[DFT (PBE)] L12 Pd3Pt, on the lattice of MnPd3: ⟨d_NN⟩ = 2.773 angstrom, mean Pt-site bond distance (CN = 12) = 2.773 angstrom
[Tersoff (force field)] CSi6 [R3m, No. 160], -1.5% uniaxial strain along [11-20]: average volume per atom = 17 Å^3/atom
[HSE06@PBE] Cd2MgTe3 [P3m1, No. 156], +2% biaxial strain in the (0001) plane, other dimensions held: theoretical energy gap = 1.7 eV
[PW91] ordered PbZr0.5Ti0.5O3 [Pmm2, No. 25]: formation enthalpy = -2.5 eV/atom
[DFT (PBEsol)] AlC2V [P63mc, No. 186]: minimum optical phonon frequency ω_min at the Γ point (imaginary modes negative) = 116.7 cm⁻¹
[PET-OMat-S+D3(BJ) (machine-learned potential)] ordered MgSn0.5Si0.5N2 [I-4, No. 82]: compression modulus = 149 GPa
[SevenNet-0 (machine-learned potential)] Ag3Zn3CdSn [Pmm2]: shear modulus (VRH average) = 8.49 GPa, Young's modulus (Voigt–Reuss–Hill average) = 24.38 GPa, ν_VRH = 0.435, longitudinal wave velocity of the polycrystalline aggregate = 3.017 km s⁻¹, transverse sound velocity v_t of the polycrystalline aggregate = 1.021 km s⁻¹, elastic-constant Debye temperature T_D = 129.3 K
[PBE+D3(BJ)] Hf2ZrS6 [C2/m], +1% biaxial strain in the (001) plane: theoretical minimum direct band gap = 1.008 eV
[PBE+D3(BJ)] CdSnO2 [P4/nmm], on the lattice of ZnSnO2: ⟨d_NN⟩ = 2.205 angstrom, mean Cd-site bond distance (CN = 4) = 2.195 angstrom
[HSE06@PBE] CdMgO3Zn [P3m1, No. 156], +3% uniaxial strain along [0001]: theoretical minimum direct band gap = 1.861 eV
[r2SCAN meta-GGA] rock-salt NaBr [Fm-3m]: average volume per atom = 26 Å^3/atom; vs expt.: volume 26.64 Å³/atom (diffraction)
[PET-OMat-S (machine-learned potential)] Ga6AlSb7 [R3m] (remark: without LO-TO splitting): highest-frequency Γ mode without LO–TO splitting = 313 cm⁻¹
[DFT (PBEsol)] SrMnBi2 [I-4m2], +2.25% uniaxial strain along [110], other dimensions held: theoretical energy gap = 0.0 eV
[DFT (PBE)] ordered HgS0.25Se0.375Te0.375 [Pm, No. 6]: theoretical energy gap = 0.0 eV
[DFT (PBEsol)] Cr2Te3 [R-3, No. 148], -0.5% biaxial strain in the (11-20) plane: average volume per atom = 24 Å^3/atom; vs expt.: unstrained Cr2Te3 (P-31c): volume 24.27 Å³/atom (diffraction)
[PW91] ordered Zr0.5Hf0.5GeSi [C2, No. 5]: DOS near E_F (about ±0.2 eV) = 0.313 states/eV per atom